Computed values

PET-OMat-S+D3(BJ) (machine-learned potential) predicts that In₂Ga₃As₄Sb (Imm2, No. 44) has a Debye temperature from elastic constants of 264.4 K.
HSEsol predicts that the (110) surface of Pb2SeTe (Pmn21) (12.6 Å film) (remark: doubtful: the cells may differ in a second way, such as a distortion that only some of them made, so their differences needn't come from the stated change) has a calculated electronic band gap of 0.99 eV. Experiment gives bulk PbSe0.5Te0.5 (alloy, Fm-3m) a band gap of 0.3 eV (300 K, optical gap).